PET-MAD-S 1.6 (machine-learned potential) predicts that Nb1 Sn2 (Fddd, No. 70) has an average volume per atom of 22.4 Å3/atom. Measurements on it find a volume of 22.19 Å³/atom (diffraction).
DFT-HSE06 predicts that Pb5Se2Te3 (I4/mmm) has an average volume per atom of 32.6 Å3/atom.
DFT-r2SCAN predicts that Al2 S1 Se2 (Imm2, No. 44) has an average volume per atom of 24.3 Å3/atom.
DFT-r2SCAN predicts that Al7 Fe9 In5 (P1, No. 1) has an average volume per atom of 15.4 Å3/atom.
DFT-r2SCAN predicts that Al3 Nb1 Ru6 Ti2 (P-3m1, No. 164) has an average volume per atom of 14.1 Å3/atom.
DFT-PBEsol predicts that Ca1 Mg1 O8 Te2 (P-3m1, No. 164) has an average volume per atom of 15.4 Å3/atom.
vdW-DF2 predicts that S2 Si1 Sn1 Y4 (I-4m2, No. 119) has an average volume per atom of 26.2 Å3/atom.
MACE-MPA-0+D3(BJ) (machine-learned potential) predicts that HRhS2 (Pmn21) has an average volume per atom of 15.8 Å3/atom.
DFT-PBEsol gives Ga2 Ni1 Rh3 (P4/mmm, No. 123) an average volume per atom of 13.0 Å3/atom.
HSE06+D3 predicts that S1 Se3 Sn2 (R-3m, No. 166) has an average volume per atom of 26.4 Å3/atom.
DFT-PBEsol gives As1 Au1 Cs2 (Cmcm, No. 63) an average volume per atom of 34.9 Å3/atom.
MACE-MPA-0 (machine-learned potential) gives Mn2Fe2Ni3 (Imm2) an average volume per atom of 11.2 Å3/atom.
mBEEF gives potarite (PdHg) an average volume per atom of 17.4 Å3/atom. In the lab, it shows a volume of 16.91 Å³/atom (diffraction).
DFT-PBEsol gives Al1 Ru2 Sc3 (P4/mmm, No. 123) an average volume per atom of 16.9 Å3/atom.
SevenNet-l3i5 (machine-learned potential) predicts that C2 Mo1 Nb1 (P-62m, No. 189) has an average volume per atom of 11.0 Å3/atom.
DFT-HSE06 predicts that SrCaZnN2 (I4mm) has an average volume per atom of 17.7 Å3/atom.
PET-OMat-S (machine-learned potential) predicts that Ge2 Pt1 Rh1 (Pmn21, No. 31) has an average volume per atom of 16.2 Å3/atom.
DFT-PBEsol gives Al4 Ga4 In4 N1 P11 (Fmm2, No. 42) an average volume per atom of 20.8 Å3/atom.
MEAM (force field) gives Cr2 Fe5 (I4/mmm, No. 139) an average volume per atom of 11.8 Å3/atom.
DFT-r2SCAN gives Cd1 Hg1 S4 Sn2 (P2/m, No. 10) an average volume per atom of 26.1 Å3/atom.
DFT-HSE06 predicts that NaGaTe2 (I-42d) has an average volume per atom of 34.1 Å3/atom.
DFT-r2SCAN gives Au3 In2 Pd3 (Pmmm, No. 47) an average volume per atom of 17.1 Å3/atom.
DFT-r2SCAN gives Cu1 Hf4 Zn1 (P4/mmm, No. 123) an average volume per atom of 18.9 Å3/atom.
DFT-r2SCAN predicts that Fe2 Sn3 V1 (Cmmm, No. 65) has an average volume per atom of 19.2 Å3/atom.
GAM gives cubic ReO3 (Pm-3m) an average volume per atom of 13.3 Å3/atom. In experiments on ReO3 (Pm-3m), the volume is 13.02 Å³/atom (diffraction).
SevenNet-0 (machine-learned potential) predicts that Ti2 W1 (P21/m, No. 11) has an average volume per atom of 16.5 Å3/atom.
BEEF-vdW gives Ag1 Au3 La6 (Amm2, No. 38) an average volume per atom of 29.9 Å3/atom.
DFT-PBEsol predicts that AgAuCd4Ga2O8 (C2) has an average volume per atom of 14.9 Å3/atom.
DFT-r2SCAN predicts that Mg1 Si1 Te4 Tl2 (I-42m, No. 121) has an average volume per atom of 32.4 Å3/atom.
EAM (force field) predicts that Co5 Fe2 Ni4 Pt1 (P-1, No. 2) has an average volume per atom of 11.2 Å3/atom.
DFT-PBEsol gives As4 Cd1 Ge2 Zn1 (I-4, No. 82) an average volume per atom of 23.7 Å3/atom.
DFT-r2SCAN predicts that Au13Cu2 (P-1) has an average volume per atom of 16.8 Å3/atom.